First-principles data

Q: What does r²SCAN give for Ag4In3Sn3 (No. 13) (lattice parameters set to Ni4In3Sn3 values)?
A: The density of states within about 0.4 eV of the Fermi level is 0.280 states/eV per atom.

Q: What does PBEsol give for WTaSi4C6 (No. 156)?
A: The density of states within about 0.4 eV of the Fermi level is 0.308 states/eV per atom.

Task: estimate the MS-PBEl result for Y2Mn2CSi2 (No. 12) (without spin polarization).
Answer: theoretical band gap 0.00 eV

Task: estimate the MEAM (force field) result for B2 NiTi (Pm-3m).
Answer: volume 13.5 Å³/atom
Experiment gives NiTi (P21/m) a volume of 13.70 Å³/atom (diffraction).

Q: What does SevenNet-l3i5 (machine-learned potential) give for Rb2HgSnSe4 (I-42m)?
A: The lowest optical phonon at the zone centre (negative if imaginary) is 29.87 cm⁻¹.

Q: What does PET-OMat-S (machine-learned potential) give for Au8Zn2Al (No. 12) (-2% isotropic strain within the (100) plane)?
A: The volume is 17.1 Å³/atom.

Task: estimate the PBEsol result for Pb4SnSe2Te3 (No. 44) (+4.5% isotropic strain within the (010) plane).
Answer: hole mass (harmonic mean over directions) 0.157 m_e, energy relative to the unstrained cell 37.47 meV/atom and mean in-plane stress, positive in tension 3.379 GPa

Task: estimate the rev-vdW-DF2 result for Zr3Hf2S7Se3 (P3m1).
Answer: volume 23.1 Å³/atom